W3Ir (Pm-3n, No. 223)
functional: HSE
calculated energy band gap: 0.00 eV
experiment: W3Ir (phase not stated): band gap 0 eV (a metal, no gap)

Al2SeSBr2 (P-1, No. 2)
functional: LDA
remark: doubtful: it relaxed to a cell whose proportions differ from the given one's by over 8%
incompressibility: 18 GPa

LaCuAl2Ga (I4mm, No. 107)
functional: HSE
density of states within about 0.2 eV of the Fermi energy: 0.227 states/eV per atom
G_VRH: 59.84 GPa
polycrystalline Young's modulus (Hill): 145.5 GPa
elastic stiffness coefficient c11: 160.1 GPa
elastic stiffness coefficient c12: 32.59 GPa
elastic stiffness coefficient c13: 62.90 GPa

Cu2Ag3 (C2/m)
functional: GGA-PBEsol
θD from elastic constants: 226.9 K

NaBiF6 (P312, No. 149)
functional: HSE
calculated smallest direct gap: 5.597 eV

Ag2CdSiS2Te2 (Fmm2)
functional: LDA
calculated energy band gap: 0.00 eV

CdO (R3m, No. 160)
functional: GGA-PBEsol
softest optical mode frequency at q = 0 (negative if unstable): 43.91 cm-1

TaNb2S6H3 (Cm, No. 8)
functional: rVV10
calculated smallest direct gap: 1.718 eV

CaAsPN4 (Cc, No. 9)
functional: HSE
remark: doubtful: it includes the strain energy of another functional's geometry
CaP2N4–CaAs2N4 mixing energy (Cc endmembers as reference): 12.8 meV/atom

BaSrCaFeO5 (Imm2, No. 44), at 4 GPa
functional: HSE
magnetization M: 0.31 μB/atom

SnPbO3 (R3)
functional: r²SCAN
V/N: 18.2 Å^3/atom
experiment: SnPbO3 (Fd-3m): volume 15.39 Å³/atom (diffraction)

Au2GeSSe2 (Cmc2_1, No. 36)
functional: GGA-PBEsol
CBM effective mass: 0.39 m_0